Simulation summary

[r²SCAN] Li2BF5 (I41/amd): lattice constant a = 5.139 Å, lattice constant c = 11.84 Å
[GGA-PBEsol] CuBiO3, (100)-cut slab, thickness: approx. 10 Å, indexing: ordered cell: lattice constant a = 5.290 Å, lattice constant b = 7.002 Å, mean distance to the nearest neighbour = 1.933 Å, height between the outermost atoms = 8.013 Å
[r²SCAN] orthorhombic Mg3HgS4 (Pmn21, No. 31): lattice constant a = 8.113 Å, lattice constant b = 7.026 Å, lattice constant c = 6.584 Å
[r²SCAN] Ti3Se4 (P63/m), Zr substituting for Ti, 1 in 12: lattice constant a = 9.921 Å, lattice constant c = 3.602 Å, mean distance from the doped site to its 6 nearest neighbours = 2.671 Å, change in volume per atom = 1.633 %
[r²SCAN] orthorhombic YIrGa (Pnma, No. 62): lattice constant a = 6.832 Å, lattice constant b = 4.316 Å, lattice constant c = 7.710 Å
[r²SCAN] zinc-blende aluminium arsenide (F-43m, No. 216), tin at the aluminum position, dopant: Sn, 6.25%: lattice constant a = 5.710 Å, mean distance from the doped site to its 4 nearest neighbours = 2.672 Å, change in volume per atom = 1.796 %
[r²SCAN] 2H-CuAlO2 (P63/mmc), H substituting for O, 1 in 16: lattice constant a = 2.840 Å, lattice constant c = 11.38 Å, mean distance from the doped site to its 4 nearest neighbours = 1.945 Å, change in volume per atom = 0.376 %
[r²SCAN] SnSi5Ge6 (P2): lattice constant a = 5.637 Å, lattice constant b = 5.638 Å, lattice constant c = 8.905 Å
[r²SCAN] hexagonal HfNiGa (P-62m, No. 189): lattice constant a = 6.816 Å, lattice constant c = 3.374 Å, density = 11.26 g/cm³, mean distance to the nearest neighbour = 2.549 Å, mean distance from Hf to its 11 nearest neighbours = 2.810 Å
[r2SCAN+rVV10] FeTa2S6 (C2/m): lattice constant a = 12.09 Å, lattice constant b = 3.288 Å, lattice constant c = 9.896 Å
[r²SCAN] ilmenite-type magnesium metagermanate (R-3, No. 148), nickel at the magnesium position, substituted fraction x = 1/8: lattice constant a = 4.942 Å, lattice constant c = 13.73 Å, mean distance from the doped site to its 6 nearest neighbours = 2.086 Å, change in volume per atom = -0.109 %
[r²SCAN] cuprite (dicopper oxide), gallium at the copper position, substituted fraction x = 1/16: lattice constant a = 4.297 Å, mean distance from the doped site to its 2 nearest neighbours = 2.189 Å
[HSE] β-Y2Si2O7 (C2/m), Re substituting for Si, 1 in 6: lattice constant a = 6.816 Å, lattice constant b = 9.080 Å, lattice constant c = 4.836 Å, mean distance from the doped site to its 4 nearest neighbours = 1.897 Å, change in volume per atom = 2.415 %
[r²SCAN] rhombohedral IrAlF6 (R-3, No. 148): lattice constant a = 4.876 Å, lattice constant c = 13.16 Å
[r²SCAN] orthorhombic Sr2Mn2O5 (Pbam, No. 55) (remark: not the ground state): lattice constant a = 5.523 Å, lattice constant b = 10.84 Å, lattice constant c = 3.800 Å [experiment: a = 5.523, b = 10.761, c = 3.811 Å (diffraction, on the paper's own axes)]
[HSE] wolframite-type indium orthovanadate, iron at the indium position, substituted fraction x = 1/4: lattice constant a = 4.659 Å, lattice constant b = 5.624 Å, lattice constant c = 4.885 Å, mean distance from the doped site to its 6 nearest neighbours = 2.081 Å, change in volume per atom = -2.201 %